r2SCAN run on TiBeSi in P4/nmm finished: average volume per atom = 12.6 A^3/atom
r2SCAN+rVV10 run on CsPd2As2 in C2/m finished: average volume per atom = 25.9 A^3/atom
r2SCAN+D4 run on tetragonal LaAsTe4 in No. 99, spin polarisation off finished: average volume per atom = 30.8 A^3/atom
r2SCAN run on T2-MgAl2C2 in P-3m1 finished: average volume per atom = 11.4 A^3/atom; vs lab value: volume 11.49 Å³/atom (298 K, diffraction)
r2SCAN run on AgGa in Pmma finished: average volume per atom = 17.1 A^3/atom; vs lab value: AgGa (Pm-3m): volume 15.94 Å³/atom (diffraction)
r2SCAN run on rhombohedral Ga2Al4Si5P5 in No. 160 finished: average volume per atom = 20.5 A^3/atom
r2SCAN+rVV10 run on monoclinic WSb2O6 in No. 7 finished: average volume per atom = 13.9 A^3/atom; vs lab value: WSb2O6 (P-1): volume 14.04 Å³/atom (295 K, diffraction)
r2SCAN run on Ba3Ga3Si2AsO14 in P321 finished: average volume per atom = 13.6 A^3/atom
r2SCAN+rVV10 run on orthorhombic Fe2SeS2 in No. 44 finished: average volume per atom = 21.3 A^3/atom
r2SCAN run on orthorhombic tungsten monoboride in No. 62 finished: average volume per atom = 10.4 A^3/atom; vs lab value: WB (I41/amd): volume 10.27 Å³/atom (diffraction)
r2SCAN run on tetragonal Mg2ZnGa2 in No. 139 finished: average volume per atom = 18.0 A^3/atom
r2SCAN run on trigonal K3Ta3V2O14 in No. 157 finished: average volume per atom = 13.9 A^3/atom